Calculated properties

When trigonal PbSi5C6 in P3m1 is calculated with GFN1-xTB (tight binding) (remark: without LO-TO splitting), the highest Γ-point phonon frequency is 871 1/cm.
We ran LDA on trigonal InBNSb in P3m1 (remark: without LO-TO splitting) and found that its highest Γ-point phonon frequency is 865 1/cm.
When rutile TiO2 in P42/mnm is calculated with LDA (remark: without LO-TO splitting), the highest Γ-point phonon frequency is 816 1/cm. In experiments on TiO2 (P42/mnm), the highest zone-centre phonon is 826 cm⁻¹ (rutile, B2g, highest Raman-active mode).
When tetragonal SiO2 in I4_1/amd is calculated with PBE (remark: without LO-TO splitting), the highest Γ-point phonon frequency is 900 1/cm. Experiment gives SiO2 (rutile (stishovite), P42/mnm) a highest zone-centre phonon of 967 cm⁻¹ (Raman scattering).
When Zn4HgTe5 in Imm2 is calculated with LDA (remark: without LO-TO splitting), the highest Γ-point phonon frequency is 197 1/cm.
We ran PET-OMat-S (machine-learned potential) on MgMnF4 in Cmmm (remark: without LO-TO splitting) and found that its highest Γ-point phonon frequency is 473 1/cm.
We ran PET-OMat-S (machine-learned potential) on trigonal TiTa2CN2 in P-3m1 (remark: without LO-TO splitting) and found that its highest Γ-point phonon frequency is 631 1/cm.
We ran MACE-MPA-0+D3(BJ) (machine-learned potential) on trigonal LaScIn2O6 in P-3m1 (remark: without LO-TO splitting) and found that its highest Γ-point phonon frequency is 609 1/cm.